First-principles data

MS2 gives Sr₂HfSnO₆ [C2/m] a volume per atom of 13.4 Å³ per atom.
MACE-MPA-0 (machine-learned potential) gives ScIn₄GaN₆ [C2/m] (-0.8% biaxial strain in the (001) plane) a volume per atom of 12.2 Å³ per atom.
optB88-vdW predicts that NbWMoS6 [Cm] (+1% biaxial strain in the (100) plane) has a volume per atom of 19.0 Å³ per atom.
PET-OMat-S (machine-learned potential) predicts that TaWRu2 [Pmmm] has a volume per atom of 15.5 Å³ per atom.
BLYP predicts that CsPt₂Te₃ [R3̄m] has a volume per atom of 36.4 Å³ per atom.
GGA-PBEsol predicts that TiMoSeS [P3m1] (-0.75% uniaxial strain along [11-20]) has a volume per atom of 15.1 Å³ per atom.
optB88-vdW predicts that Sc₂GaY₃N₆ [Cm] has a volume per atom of 13.3 Å³ per atom.
GGA-PBE predicts that LiV₂O₄ [P2₁/m] (-1.5% uniaxial strain along [001]) has a volume per atom of 10.9 Å³ per atom. In experiments on unstrained LiV2O4 (Fd-3m), the volume is 10.00 Å³/atom (295 K, diffraction).
PET-OMat-S (machine-learned potential) predicts that AgInTe₂ [P4̄m2] (at 1 GPa) has a volume per atom of 34.1 Å³ per atom. In experiments on AgInTe2 (I-42d) at ambient pressure, the volume is 33.02 Å³/atom (diffraction).
PET-OMat-S (machine-learned potential) gives In₅P₄Sb [R3m] (-2% biaxial strain in the (11-20) plane) a volume per atom of 27.6 Å³ per atom.
r²SCAN gives eta-AuSn4 [Ccce] a volume per atom of 25.5 Å³ per atom. As measured, AuSn4 (Aea2) has a volume of 24.84 Å³/atom (diffraction).
MACE-MPA-0 (machine-learned potential) gives Pt₂NiCu₃ [P3̄m1] (+1% biaxial strain in the (0001) plane) a volume per atom of 13.5 Å³ per atom.
PET-OMat-S (machine-learned potential) gives CoNi₃Ge₂Si₂ [Pm] a volume per atom of 12.8 Å³ per atom.
LDA gives RbBF₄ [P4/mbm] (remark: doubtful: it relaxed to a cell whose proportions differ from the given one's by over 8%) a volume per atom of 11.0 Å³ per atom. Measurements on RbBF4 (Pnma) find a volume of 15.61 Å³/atom (diffraction).
rev-vdW-DF2 predicts that SiGe₅ [I4̄m2] has a volume per atom of 22.8 Å³ per atom.
r²SCAN gives Sn [Pm3̄m] a volume per atom of 28.5 Å³ per atom. In experiments on Sn (I41/amd), the volume is 27.06 Å³/atom (298 K, diffraction).